formula	symmetry	system	theory	RPBE equilibrium volume [Å³/atom]	RPBE formation energy [eV per atom]	measured
Ba2CaRuSb3	P1	compare: mixture	RPBE	34.61	-0.774	-
Ta2ReOs	Fm-3m	compare: elements	RPBE	16.50	-0.348	-
cubic Laves phase YNi2	-	compare: elements	RPBE	15.96	-0.410	volume 15.43 Å³/atom (diffraction)
AlSi4C4N	P3m1	compare: mixture	RPBE	10.71	-0.348	-